Simulation summary

At the DFT-HSE06 level, Cu$_{2}$HgSiSeS$_{2}$Te (Cm, No. 8) shows a volume of 22.5 Å³ per atom.

At the DFT-PBEsol level, BaSr$_{2}$CaO$_{4}$ (Cmmm, No. 65) shows a volume of 16.9 Å³ per atom.

According to DFT-r2SCAN, SnPbSi$_{2}$O$_{8}$ (C2/m, No. 12) has a volume of 10.3 Å³ per atom.

According to r2SCAN+rVV10, ZrNi4Zn (F-43m) has a volume of 12.5 Å³ per atom.

At the DFT-HSE06 level, Mg2Sn2PAs3 (C2) shows a volume of 26.9 Å³ per atom.

According to DFT-PBEsol, Pb$_{3}$MgSnTe$_{5}$ (R3m, No. 160) has a volume of 31.5 Å³ per atom.

At the DFT-PBEsol level, Be$_{2}$ZnAs$_{2}$ (P3m1, No. 156) shows a volume of 17.1 Å³ per atom.

According to rigid-ion Morse (force field), Ba$_{2}$Sn$_{3}$O$_{8}$ (C2/m, No. 12) (+1.5% biaxial strain parallel to (001)) has a volume of 16.6 Å³ per atom.

According to SCAN, RbHS (I4mm) has a volume of 28.5 Å³ per atom.

According to DFT (LDA), PB$_{3}$O$_{6}$ (C2, No. 5) has a volume of 9.8 Å³ per atom.

According to DFT-r2SCAN, KIF (I4/mmm) has a volume of 27.9 Å³ per atom.

At the MACE-MPA-0+D3(BJ) (machine-learned potential) level, ZrSn$_{2}$S$_{2}$Se$_{4}$ (P3m1, No. 156) (under uniaxial strain of -1.2% in the [0001] direction) shows a volume of 24.1 Å³ per atom.

According to PBE0, Sr$_{2}$Ag$_{2}$SeTeF$_{2}$ (P4mm, No. 99) has a volume of 21.6 Å³ per atom.

According to AM05, Au$_{6}$BSn$_{2}$ (Fm-3m, No. 225) has a volume of 17.8 Å³ per atom.

According to LAK, VMoN$_{2}$ (P-3m1, No. 164) has a volume of 9.6 Å³ per atom.

At the DFT-r2SCAN level, ScInCaSe$_{3}$ (Cmcm, No. 63) shows a volume of 27.2 Å³ per atom.

At the mBEEF level, MgS (P42/mnm) shows a volume of 23.5 Å³ per atom. Measurements on MgS (Fm-3m) find a volume of 17.61 Å³/atom (diffraction).

At the DFT-PBEsol level, In$_{3}$AlSb$_{2}$As$_{2}$ (R3m, No. 160) (-2.4% biaxial strain parallel to (0001)) shows a volume of 28.9 Å³ per atom.

According to DFT-HSE06, Pt$_{3}$C (R-3c, No. 167) has a volume of 13.3 Å³ per atom.

At the DFT-PBEsol level, SrMgAl$_{4}$ (P6/mmm, No. 191) (under uniaxial strain of -1% in the [11-20] direction) (remark: doubtful: the k-mesh, or the interpolation on it, may be too coarse) shows a volume of 21.9 Å³ per atom.

According to rev-vdW-DF2, Hf2SiP3 (P-4m2) has a volume of 16.5 Å³ per atom.

According to DFT-r2SCAN, Cs$_{2}$Li$_{2}$MgZnS$_{4}$ (C222, No. 21) has a volume of 24.0 Å³ per atom.

According to DFT (LDA), MoFe$_{3}$Si$_{2}$ (P4/mmm, No. 123) (under uniaxial strain of +0.8% in the [001] direction) has a volume of 10.8 Å³ per atom.

According to DFT (LDA), Hf$_{2}$N$_{2}$Se (Immm, No. 71) has a volume of 16.8 Å³ per atom.